Computed values

compound & symmetry & case & method & result & measured \\
\hline
hexagonal Ni3Sn & - & - & r²SCAN-L & density of states within about 0.4 eV of the Fermi energy 0.835 states/eV per atom & - \\
tetragonal Mn2 Si2 Y1 & I4/mmm & - & hybrid DFT (HSE06) & density of states within about 0.4 eV of the Fermi energy 0.263 states/eV per atom; spin polarisation near the Fermi level -27.39 %; largest local magnetic moment (spin contribution) 4.062 Bohr magnetons & ordered moment = 2.4 μB (for Mn, 80 K, neutron powder diffraction) \\
Tl5Te3 & I4/mcm & - & DFT (PBEsol) & density of states within about 0.4 eV of the Fermi energy 0.379 states/eV per atom & - \\
MgSc2Sn & P4/mmm & Cd substituting for Sn, 1 in 8 & DFT (r2SCAN) & density of states within about 0.4 eV of the Fermi energy 0.889 states/eV per atom & - \\
Ti2Mo3Si4 & P21/c & In substituting for Si (next to 4 Mo, 1 Si and 4 Ti), 1 in 16 & hybrid DFT (HSE06) & density of states within about 0.4 eV of the Fermi energy 0.481 states/eV per atom & - \\
WAl5 & P6322 & La substituting for W, 25% La & r²SCAN+SOC & density of states within about 0.4 eV of the Fermi energy 0.287 states/eV per atom & - \\
orthorhombic Al1 Au2 Fe7 Zr2 & Cmm2 & pair in the close arrangement & DFT (PBEsol) & density of states within about 0.4 eV of the Fermi energy 0.870 states/eV per atom; spin polarisation near the Fermi level -26.12 %; net spin magnetic moment per cell 24.02 Bohr magnetons; largest local magnetic moment (spin contribution) 2.000 Bohr magnetons; pair interaction energy (negative = attractive) 0.256 eV & - \\
hexagonal C2 N3 Nb4 W1 & P-6m2 & - & TM & density of states within about 0.4 eV of the Fermi energy 0.333 states/eV per atom & - \\